DFT results

[r2SCAN+rVV10] BiAs₂InSe₂Te₄ (space group Pm), +1.5% biaxial strain in the (001) plane: average volume per atom = 29.7 Å³ per atom
[DFT-HSE06] Mg₄Sc₅Ni (space group P4/mmm): average volume per atom = 21.9 Å³ per atom
[PBEsol+D3(BJ)] CaBeAsH (space group P3m1): average volume per atom = 13.5 Å³ per atom
[DFT-PBEsol] ordered Sn₀.₃₇₅Ge₀.₃₇₅Si₀.₂₅ (space group R3m): average volume per atom = 26.2 Å³ per atom
[EAM (force field)] L12 PdCu₃, -1% uniaxial strain along [001]: average volume per atom = 12.7 Å³ per atom [experiment: unstrained PdCu3 (Pm-3m): volume = 12.56 Å³/atom (diffraction)]
[DFT-PBEsol] ordered Cu₂ZnSn₀.₅Ge₀.₅Se₄ (space group C2): average volume per atom = 22.1 Å³ per atom
[DFT-r2SCAN] Ag₂CuIn₂ (space group C2/m), +3% biaxial strain in the (010) plane: average volume per atom = 19.3 Å³ per atom
[DFT-PBEsol] BeHg4Te5 (space group I-4): average volume per atom = 31.5 Å³ per atom
[DFT-PBEsol] SrCl2 (space group P63/mmc): average volume per atom = 24.1 Å³ per atom [experiment: SrCl2 (Fm-3m): volume = 28.23 Å³/atom (diffraction)]
[DFT-r2SCAN] PbCdSn₂TeSe₃ (space group Pmm2): average volume per atom = 28.1 Å³ per atom
[DFT-r2SCAN] InMoN₂ (space group Pmm2): average volume per atom = 14.3 Å³ per atom
[Stillinger-Weber (force field)] Hg₅ZnS₄TeSe (space group Pm), at 0.5 GPa: average volume per atom = 25.8 Å³ per atom
[DFT-HSE06] CuAgAl2Te4 (space group P1): average volume per atom = 29.3 Å³ per atom
[DFT-PBEsol] V₅PtC₂ (space group Immm): average volume per atom = 11.2 Å³ per atom
[DFT-PBEsol] Ru6Co4CuNi (space group P3m1): average volume per atom = 12.2 Å³ per atom
[MACE-MPA-0 (machine-learned potential)] Rh2Co (space group C2/m), -0.75% uniaxial strain along [010]: average volume per atom = 13.2 Å³ per atom
[DFT-r2SCAN] BaSr2Hg4 (space group Immm), -4.5% biaxial strain in the (001) plane: average volume per atom = 31.6 Å³ per atom
[DFT-PBEsol] SrYZn₂Ga₂ (space group P-3m1): average volume per atom = 21.7 Å³ per atom
[DFT-r2SCAN] ordered Mg₂Cd₀.₅Hg₀.₅CuSe₄ (space group Pm): average volume per atom = 25.3 Å³ per atom
[HSE12s] MgSc2Rh (space group P4/mmm): average volume per atom = 19.8 Å³ per atom
[PET-OMAD-S+D3(BJ) (machine-learned potential)] BTe3O3F15 (space group P63/m), +3% biaxial strain in the (0001) plane: average volume per atom = 16.3 Å³ per atom [experiment: unstrained BTe3O3F15 (P63/m): volume = 15.40 Å³/atom (diffraction)]
[DFT-r2SCAN] CdHfF₆ (space group P4/mmm), -0.75% biaxial strain in the (001) plane: average volume per atom = 19.2 Å³ per atom
[DFT-r2SCAN] epsilon-iron, +2% uniaxial strain along [1-100]: average volume per atom = 10.0 Å³ per atom [experiment: unstrained Fe (Im-3m): volume = 11.84 Å³/atom (diffraction)]
[DFT-PBEsol] HfTiMoPd (space group P4mm): average volume per atom = 16.4 Å³ per atom